Calculated properties

[DFT-LDA] CdHgTe2 (P4/mmm): atomic volume = 26.2 Å³/atom
[r2SCAN meta-GGA] tetragonal Hf4CP (I41md, No. 109): atomic volume = 18.7 Å³/atom
[DFT (PBEsol)] orthorhombic Ge5Si4C (Imm2, No. 44), under biaxial strain of +0.5% in the (001) plane: atomic volume = 19.0 Å³/atom
[rVV10] beta-SnSe (Cmcm), at 0.5 GPa: atomic volume = 27.8 Å³/atom [measured: SnSe (Fm-3m) at ambient pressure: volume = 27.27 Å³/atom (diffraction)]